At the a learned potential, at 300 K with vibrations, on a structure that the potential relaxed and DFT didn't level, MgIr2Zn5 (P4/mmm) shows a volume at 300 K with vibrations by a learned potential of 14.16 Å³ per atom. At the a learned potential, at 300 K with vibrations, on a structure that the potential relaxed and DFT didn't level, WRe4OsC3 (P63mc) shows a volume at 300 K with vibrations by a learned potential of 11.56 Å³ per atom. When YAlO3 (P63/mmc) is measured, the volume is 12.34 Å³/atom (diffraction). At the a learned potential, at 300 K with vibrations, on a structure that the potential relaxed and DFT didn't level, YAP (YAlO3) shows a volume at 300 K with vibrations by a learned potential of 10.18 Å³ per atom. According to a learned potential, at 300 K with vibrations, on a structure that the potential relaxed and DFT didn't, Lu2BeO4 (C2/m) has a volume at 300 K with vibrations by a learned potential of 9.91 Å³ per atom. According to a learned potential, at 300 K with vibrations, on a structure that the potential relaxed and DFT didn't, Ti4ON4 (I4/m) has a volume at 300 K with vibrations by a learned potential of 10.05 Å³ per atom.